formula, symmetry, system, method, remark, result, lab value
tetragonal ZrSiO4 (zirconium orthosilicate), P4/nbm, -, DFT-HSE06, -, calculated min. direct gap 5.312 eV, -
cubic CaTiO3, Pm-3m, at 4 GPa, DFT-r2SCAN, -, calculated min. direct gap 2.850 eV, "CaTiO3 (orthorhombic perovskite, Pnma) at ambient pressure: smallest direct gap = 3.5 eV (Gamma-Gamma, approximate)"
rhombohedral Hg2Mg3S4Se, R3m, -, PET-MAD-S 1.6 (machine-learned potential), -, modulus of rigidity (Hill average) 16.30 GPa; isotropic Young's modulus in the Voigt–Reuss–Hill (VRH) scheme 44.44 GPa; elastic stiffness constant C11 75.66 GPa; elastic stiffness constant C12 45.37 GPa; elastic stiffness constant C13 40.06 GPa; elastic stiffness constant C33 84.46 GPa, -
hexagonal Ca-Cu compound CaCu5, P6/mmm, +1.5% biaxial strain in the (0001) plane, DFT-PBEsol, -, average volume per atom 14.8 A^3/atom, -
rhombohedral cobalt nickel silicide CoNi3Si8, R-3m, +0.5% biaxial strain in the (0001) plane, DFT-PBE, -, calculated E_gap 0.00 eV, -
AuBr (gold monobromide), -, "atomically thin sheet, -1% biaxial strain in its plane", DFT-PBE, -, lowest zone-center optical phonon frequency (negative if imaginary) 32.11 cm^-1, -
zinc blende copper iodide, -, -, GFN1-xTB (tight binding), -, average volume per atom 29.7 A^3/atom, volume = 27.74 Å³/atom (diffraction)
Si2CO6, C2, +2% uniaxial strain along [010], SevenNet-l3i5 (machine-learned potential), -, energy relative to the unstrained structure 1.648 meV atom⁻¹; axial stress under uniaxial loading (tensile positive) 2.485 GPa, -
SOD-magnesia, -, -, DFT (LDA), -, average volume per atom 14.1 A^3/atom, MgO (Fm-3m): volume = 9.34 Å³/atom (diffraction)
monoclinic PbSi5C2Ge4, Pm, on the lattice of SnSi5C2Ge4, optB88-vdW, doubtful, electronic DOS in a window of about ±0.4 eV centered on the Fermi energy 0.243 states/eV per atom, -
hexagonal HfSiC2, P63mc, -, DFT-PBEsol, -, effective mass of electrons 0.31 m₀, -
L12 LaPb3, Pm-3m, +2% biaxial strain in the (001) plane, DFT-PBEsol, -, electronic DOS in a window of about ±0.2 eV centered on the Fermi energy 0.651 states/eV per atom; mean in-plane stress σ_∥ (positive = tensile) 1.138 GPa, -
tetragonal calcium lanthanum scandium oxide CaLaScO4, I4mm, -, DFT-HSE06, -, calculated E_gap 3.96 eV, -
Ge3Ga2Te6, R3m, -2% biaxial strain in the (0001) plane, vdW-DF-cx, -, calculated E_gap 0.00 eV, -
monoclinic iridium platinum silicide IrPtSi2, P21/m, +0.75% biaxial strain in the (001) plane, revTPSS, -, electronic DOS in a window of about ±0.2 eV centered on the Fermi energy 0.137 states/eV per atom, -
NaCl-type sodium hydride, -, -, PBE+D3(BJ), -, low-frequency dielectric constant 8.7, -
HfGeO4, P-421m, -, AM05, -, E_f -2.55 eV per atom, -
monoclinic tungsten molybdenum telluride W3MoTe8, Pm, at 8 GPa, DFT-PBEsol, -, electronic DOS in a window of about ±0.4 eV centered on the Fermi energy 0.308 states/eV per atom, -
indium gallium selenide InGaSe2, -, atomically thin sheet, PBEsol+D3, doubtful, ionisation energy 5.87 eV, -
tetragonal strontium titanium niobium oxide Sr2TiNbO6, P4/mmm, +3% shear strain between [110] and [001], DFT-r2SCAN, -, mean NN distance 2.130 Å; shortest bond length from Ti to its first coordination sphere 1.977 Å; d_max from Ti to its first coordination shell 1.991 Å, -
GeGa2Se4, R-3m, -, r2SCAN+rVV10, -, electronic DOS in a window of about ±0.2 eV centered on the Fermi energy 0.166 states/eV per atom, -
monoclinic Ag2H2PCl, Pm, -1% biaxial strain in the (100) plane, PBE+D3(BJ), -, calculated E_gap 0.84 eV, -
orthorhombic tungsten molybdenum nitride W3Mo5N8, Pmm2, Pmm2 order with 31% unlike pairs, DFT-r2SCAN, -, average volume per atom 10.1 A^3/atom, -
Fe5Ni3, Cmmm, +2.4% biaxial strain in the (100) plane, DFT-r2SCAN, -, total magnetic moment per atom 1.93 μB/atom, "unstrained Fe0.625Ni0.375 (alloy): saturation moment per atom = 1.914 μB (2 K, mean moment, mainly fcc)"
Lu2MnAl, Pbcm, -, DFT-PBE, -, total magnetic moment per atom 0.00 μB/atom, -
rhombohedral In2NBr, R3m, at 2 GPa, DFT-PBEsol, -, effective mass of electrons 0.29 m₀, -
Sn2SiGe3, P3m1, -, DFT-PBE, -, average volume per atom 27.8 A^3/atom, -
CuCd, Pm-3m, +1% biaxial strain in the (001) plane, PET-OMat-S (machine-learned potential), without LO-TO splitting, maximum zone-center phonon frequency (no LO-TO splitting) 155 cm^-1, -
CdCl2-type cobalt(II) chloride, -, -, r2SCAN+rVV10, -, maximum local spin moment 2.617 μ_B, "ordered moment = 3.1 μB (rhombohedral, for Co, neutron diffraction)"
cubic perovskite PTO, -, started as Pmmm, DFT-PBE, -, modulus of rigidity (Hill average) 90.99 GPa; isotropic Young's modulus in the Voigt–Reuss–Hill (VRH) scheme 232.1 GPa; energy relative to the P4mm phase 41.11 meV atom⁻¹; Poisson's ratio (Hill) 0.276; polycrystalline longitudinal sound velocity 6.041 km/s, "PbTiO3 (P4mm): Young's modulus = 81 GPa (298 K); PbTiO3 (perovskite, P4mm): Poisson's ratio = 0.2 (ceramic, approximate)"
tetragonal SrTiO3, I4/mcm, -, DFT-HSE06, -, calculated min. direct gap 3.358 eV, "band gap = 3.26 eV (perovskite, single crystal, 3 K, optical absorption)"
monoclinic Hg4S3Te, Cm, -, DFT-PBE, -, E_f -0.16 eV per atom, -